Crystal & Space group & System & observed & Theory & Remark & Computed band gap Eg [eV] \\
\hline
Al3B5N8 & Pm & pressure: 2 GPa & - & PBE+D3(BJ) & - & 1.26 \\
AlCuTi2 & P4/mmm & (001)-plane biaxial strain: +1% & - & DFT (LDA) & - & 0.00 \\
Al2In3B3N8 & Pmm2 & - & - & PBEsol+D3(BJ) & doubtful: the gap is so narrow that the bands may be crossed or inverted & 0.06 \\
ordered AlP0.5As0.5 & R3m & +1.5% [0001] uniaxial strain & - & HSE06@PBE & - & 2.00 \\
TiO2 (titanium(IV) oxide) & P3221 & +1.6% [1-100] uniaxial strain & unstrained TiO2 (phase not stated): band gap = 3.04 eV & GLLB-SC & - & 5.82 \\
InGa3Al2Sb6 & Cm & -2.4% uniaxial strain along [010], other dimensions held & - & HSE06@PBE & - & 0.87 \\
Mg4SiGe3N8 & P1 & - & - & mBJ & - & 3.86 \\
BiInO2Te & I4mm & - & - & DFT-HSE06 & - & 0.00 \\
MgNi2P & Pnma & -0.5% uniaxial strain along [001] & - & DFT-PBEsol & - & 0.00 \\
Al6Cu4CoIr & P2/m & pressure: 12 GPa & - & DFT-PBEsol & - & 0.00 \\
MoSi2-type Au2Al & I4/mmm & at 16 GPa & Au2Al (phase not stated) at ambient pressure: band gap = 0 eV (metallic, no gap) & WC & - & 0.00 \\
AuAgSSe & R3m & - & - & DFT (LDA) & - & 0.00 \\
Bi2Se2Te & - & two-dimensional (2D) nanosheet, both in-plane lattice constants changed by -0.75% & - & HSE06@PBE & - & 1.65 \\
Mg3SeTe2 & P3m1 & (0001)-plane biaxial strain: +1% & - & HSE06@PBE & - & 2.69 \\
Ti2MoSi6 & P-3m1 & pressure: 5 GPa & - & DFT-r2SCAN & - & 0.00 \\
Cd3SSe2 & Immm & - & - & DFT-PBEsol & - & 0.00 \\
Cs2NaInCl6 & Fm-3m & - & optical gap = 4.9 eV (powder, UV-vis absorption) & LAK & - & 3.96 \\
niobium iron antimonide half-Heusler & - & - & band gap = 0.51 eV (at an unstated temperature, from high-temperature transport measurements) & PBEsol0 & - & 1.95 \\
Tl8C4Te2SeS & R3m & under biaxial strain of +2% in the (11-20) plane, other dimensions fixed & - & DFT-HSE06 & doubtful: the step to a band edge, which was taken from another method's bands, may not hold here & 0.00 \\
CoSO4 & Cmcm & at 1.5 GPa & - & DFT-PBE & - & 0.47 \\
Ni2AsSb & P-6m2 & - & - & r²SCAN+SOC & - & 0.00 \\
Ga4Se3S & P3m1 & - & - & PBE0@PBE & - & 2.37 \\
matlockite (PbFCl) & - & -1.5% [001] uniaxial strain & unstrained PbFCl (P4/nmm): optical gap = 4.59 eV (single crystal, transmission edge) & DFT (LDA) & - & 3.25 \\
cubic lanthanum gallium oxide & - & pressure: 4 GPa & LaGaO3 (Pnma) at ambient pressure: band gap = 4.4 eV & HSE06@PBE & - & 5.09 \\
Sn4MgBa3O12 & Pmm2 & - & - & DFT-PBE & - & 1.32 \\
MgInAlO4 & Imma & -2.25% biaxial strain in the (001) plane, other dimensions held & - & DFT-r2SCAN & - & 3.70 \\
4H-carborundum & P63mc & -0.5% [0001] uniaxial strain & unstrained SiC (4H, P63mc): band gap = 3.2 eV (300 K) & DFT-PBEsol & - & 2.15 \\
AgTa2 & P-3m1 & - & - & BLYP & - & 0.00 \\
SnZr3Ba4O12 & P4/mmm & (001)-plane biaxial strain: -1% & - & PBE0@PBE & - & 5.29 \\
AlInO3 & R3m & under biaxial strain of -2.25% in the (10-10) plane, other dimensions fixed & - & HSE06@PBE & - & 3.94 \\
In2Ga2SSe3 & P3m1 & +1% uniaxial strain along [1-100] & - & HSE06@PBE & - & 0.94 \\
Cu5Ni2 & C2/m & - & - & DFT-PBE & - & 0.00 \\